When WV2Re2Al (space group Imm2) (1 + 1 superlattice) is calculated with GGA-PBEsol, the density of states within about 0.4 eV of the Fermi energy is 0.645 states/eV per atom.

We ran r²SCAN on MoWPt₂Pd₂ (space group Pmm2) (SL with (m, n) = (1, 1)) and found that its density of states within about 0.4 eV of the Fermi energy is 0.559 states/eV per atom.

When lanthanum tantalate (LaTaO₄) (space group Cmc2₁) is calculated with r²SCAN, the lattice parameter a is 3.956 Å, the lattice parameter b is 14.73 Å, the unit-cell parameter c is 5.646 Å, the D_calc is 7.750 g/cc, the mean distance to the closest neighbouring atom is 2.024 Å and the average nearest-neighbor distance around Ta (CN = 6) is 1.990 Å. Experiment gives it a = 3.935, b = 14.757, c = 5.633 Å (diffraction, on the paper's own axes).

When BaMg2Pt (space group Cmcm) is calculated with mBEEF (remark: doubtful: it includes the strain energy of another functional's geometry), the formation enthalpy is -0.6 eV per atom.

When Ta₃Ni₂ (space group I4/mmm) is calculated with MS-PBEl, the density of states within about 0.4 eV of the Fermi energy is 0.782 states/eV per atom.

We ran MACE-MPA-0 (machine-learned potential) on Pt₄Ag₂InGa (space group P4/mmm) (SL with (m, n) = (1, 1)) and found that its mean atomic volume is 17 Å3/atom.

We ran DD-r²SCANH on CaMgGeSiN4 (space group I-4) (1 + 1 superlattice) and found that its calculated electronic band gap is 5.0 eV.

When TaCuNiPd (space group Pmm2) (SL with (m, n) = (2, 2)) is calculated with PET-OMat-S (machine-learned potential), the bulk modulus is 195 GPa.

We ran r²SCAN on Ta4ReWMnCr (space group Pmm2) (3 + 3 superlattice) and found that its mean atomic volume is 16 Å3/atom.

We ran GGA-PBEsol on Pt₆AgAu (space group P4/mmm) (SL with (m, n) = (2, 2)) and found that its calculated electronic band gap is 0.0 eV.

We ran HSE on FePtCo₂Mn₈ (space group Pm) and found that its calculated electronic band gap is 0.0 eV.

We ran BEEF-vdW on Mn₃Co (space group P6̄m2) and found that its density of states within about 0.4 eV of the Fermi energy is 1.360 states/eV per atom.

When MnNiAl2 (space group P4/mmm) is calculated with GGA-PBEsol, the mean atomic volume is 12 Å3/atom.

We ran SevenNet-l3i5 (machine-learned potential) on AgHgGa2O4 (space group P-6m2) and found that its bulk modulus is 116 GPa.

We ran r²SCAN+SOC on Ta₄Nb₂Mo₃W₃ (space group R3̄m) (SL with (m, n) = (1, 1)) (remark: doubtful: it includes the strain energy of another functional's geometry) and found that its formation enthalpy is 0.0 eV per atom.

When Ti2Co3Ir3 (space group R-3m) (1 + 1 superlattice) is calculated with GGA-PBEsol, the formation enthalpy is -0.5 eV per atom.

When MoWAl10 (space group P312) (1 + 1 superlattice) is calculated with HSE, the bulk modulus is 134 GPa.

When Mo₃Mg (space group Pm3̄n) is calculated with BLYP (remark: doubtful: it includes the strain energy of another functional's geometry), the formation enthalpy is 0.2 eV per atom.

We ran rev-vdW-DF2 on GeSeS (space group P21/c) (2 + 2 superlattice) and found that its mean atomic volume is 26 Å3/atom.

We ran GGA-PBEsol on post-perovskite MgGeO3 (space group Cmcm) and found that its formation enthalpy is -2.1 eV per atom. Experiment gives MgGeO3 (phase not stated) a formation enthalpy of -1208.3 kJ/mol (298 K).

We ran HSE12 on Fe3Pt4Ni (space group I4/mmm) and found that its calculated electronic band gap is 0.0 eV.

We ran vdW-DF-cx on wurtzite AlN (space group P63mc) and found that its bulk modulus is 198 GPa. Measurements on it find a bulk modulus of 207.9 GPa (wurtzite).

We ran GGA-PBEsol on Ag3Pt (space group Pm-3m) (remark: doubtful) and found that its density of states within about 0.4 eV of the Fermi energy is 0.305 states/eV per atom.

We ran HSE03 on cubic antiperovskite Ca₃GeO (space group Pm3̄m) (remark: doubtful: differences from other cells or methods may come from unequal k-meshes, smearings or other settings) and found that its calculated electronic band gap is 0.4 eV. Experimentally, Ca3GeO (Imma) has an optical gap of 0.8 eV (from a Tauc plot for a direct gap, at room temperature, by diffuse reflectance, on a pressed powder).